Computed values

HSE06+D3 predicts that chalcopyrite BeSnAs2 (I-42d) has an average volume per atom of 21.2 A^3/atom.
r2SCAN+rVV10 predicts that rhombohedral SrZrO3 (strontium zirconium oxide) (R3m) has an average volume per atom of 14.2 A^3/atom. Measurements on SrZrO3 (Pnma) find a volume of 13.79 Å³/atom (diffraction).